Simulation summary

EAM (force field) gives hcp Al (space group P63/mmc) (+3% shear strain between [1-100] and [11-20]) (remark: without LO-TO splitting) an ω_max(Γ) of 290 cm⁻¹.
PET-OMat-S (machine-learned potential) gives Ru2CoAl3 (space group Pmmm) (remark: without LO-TO splitting) an ω_max(Γ) of 378 cm⁻¹.
PET-OMAD-S (machine-learned potential) predicts that Ge7C (space group P3m1) (remark: without LO-TO splitting) has an ω_max(Γ) of 611 cm⁻¹.
PET-OMat-S (machine-learned potential) gives GaAl2In3N6 (space group P31m) (remark: without LO-TO splitting) an ω_max(Γ) of 684 cm⁻¹.
SevenNet-0 (machine-learned potential) predicts that CuNaO (space group F-43m) (remark: without LO-TO splitting) has an ω_max(Γ) of 296 cm⁻¹.
r2SCAN gives rock-salt GeC (space group Fm-3m) (+3% biaxial strain in the (001) plane) (remark: without LO-TO splitting) an ω_max(Γ) of 349 cm⁻¹.
PBEsol predicts that hexagonal-diamond Ge (space group P63/mmc) (+1.5% biaxial strain in the (0001) plane) (remark: doubtful; without LO-TO splitting) has an ω_max(Γ) of 288 cm⁻¹. Measurements on unstrained Ge (4-layer polytype, P63/mmc) find a highest zone-centre phonon of 299 cm⁻¹ (powder, Raman).
rVV10 gives 2H-WS2 (space group P63/mmc) (-2.25% uniaxial strain along [11-20]) (remark: without LO-TO splitting) an ω_max(Γ) of 422 cm⁻¹. When WS2 (P63/mmc) is measured, the highest zone-centre phonon is 438 cm⁻¹ (at 300 K, by infrared reflectance, on a pressed pellet).
PBEsol predicts that Ga2AlP2Sb (space group P3m1) (remark: without LO-TO splitting) has an ω_max(Γ) of 418 cm⁻¹.
PBEsol+D3(BJ) gives Cd2SSe (space group P-6m2) (+2.4% biaxial strain in the (0001) plane) (remark: without LO-TO splitting) an ω_max(Γ) of 215 cm⁻¹.
PET-MAD-S 1.6 (machine-learned potential) gives TaW3Si3Ge (space group Pmm2) (remark: without LO-TO splitting) an ω_max(Γ) of 394 cm⁻¹.
PET-OMat-S (machine-learned potential) gives Sn2GeSi3N8 (space group Pm) (remark: without LO-TO splitting) an ω_max(Γ) of 977 cm⁻¹.
LDA predicts that boron nitride (BN) (space group Fmm2) (+2.4% (010) biaxial strain, out-of-plane dimension fixed) (remark: without LO-TO splitting) has an ω_max(Γ) of 1285 cm⁻¹. Measurements on unstrained BN (hexagonal, AA' stacking, P63/mmc) find a highest zone-centre phonon of 1366 cm⁻¹ (Raman spectroscopy).
SevenNet-0 (machine-learned potential) predicts that Nb4AsP3 (space group C2) (remark: without LO-TO splitting) has an ω_max(Γ) of 333 cm⁻¹.
MACE-MPA-0 (machine-learned potential) predicts that LaScTa2S8 (space group Cm) (remark: without LO-TO splitting) has an ω_max(Γ) of 437 cm⁻¹.
GFN1-xTB (tight binding) predicts that cubic indium nitride (ε_biax = -1.6% in the (001) plane) (remark: without LO-TO splitting) has an ω_max(Γ) of 432 cm⁻¹. Experimentally, InN (F-43m) has a highest zone-centre phonon of 457 cm⁻¹ (film, Raman scattering).
PET-OMat-S (machine-learned potential) gives In3NPAs (space group P3m1) (remark: without LO-TO splitting) an ω_max(Γ) of 470 cm⁻¹.
PET-OMAD-S (machine-learned potential) gives cubic titanium disulfide (under 6 GPa) (remark: without LO-TO splitting) an ω_max(Γ) of 394 cm⁻¹.
PET-OMAD-S (machine-learned potential) gives Pt8GeSi3 (space group P2/m) (remark: without LO-TO splitting) an ω_max(Γ) of 376 cm⁻¹.
PBEsol gives SnHf2GeO8 (space group Immm) (+1.2% strain applied along the [100] axis) (remark: without LO-TO splitting) an ω_max(Γ) of 781 cm⁻¹.
PBEsol+D3(BJ) gives elpasolite CLLC (under 3 GPa) (remark: without LO-TO splitting) an ω_max(Γ) of 379 cm⁻¹.
PET-OMat-S (machine-learned potential) gives hcp Co (space group P63/mmc) (remark: without LO-TO splitting) an ω_max(Γ) of 264 cm⁻¹.
PET-OMat-S (machine-learned potential) predicts that InB2Sb2As (space group Imm2) (remark: without LO-TO splitting) has an ω_max(Γ) of 569 cm⁻¹.
PBEsol predicts that Rh2O3 (space group R-3c) (+1% biaxial strain in the (0001) plane) (remark: without LO-TO splitting) has an ω_max(Γ) of 618 cm⁻¹.
PBE predicts that cubic perovskite calcium stannate (remark: without LO-TO splitting) has an ω_max(Γ) of 684 cm⁻¹.
PBEsol gives PdMgO2 (space group R-3m) (using the MgNiO2 cell parameters) (remark: without LO-TO splitting) an ω_max(Γ) of 573 cm⁻¹.
LDA gives a sheet of Bi2SeTe2 (remark: without LO-TO splitting) an ω_max(Γ) of 168 cm⁻¹.
PET-MAD-S 1.6 (machine-learned potential) gives Zr4GeAs7 (space group Pm) (remark: without LO-TO splitting) an ω_max(Γ) of 251 cm⁻¹.
GFN1-xTB (tight binding) gives SnSi (space group F-43m) (ε_biax = -1.5% in the (111) plane) (remark: without LO-TO splitting) an ω_max(Γ) of 368 cm⁻¹.
PBE gives rock-salt TiN (space group Fm-3m) (remark: without LO-TO splitting) an ω_max(Γ) of 506 cm⁻¹.
PBEsol predicts that GaInO3 II (ε_biax = -2% in the (0001) plane) (remark: without LO-TO splitting) has an ω_max(Γ) of 645 cm⁻¹.
PBEsol gives rock-salt HfC (space group Fm-3m) (-1% uniaxial strain along [001]) (remark: without LO-TO splitting) an ω_max(Γ) of 481 cm⁻¹.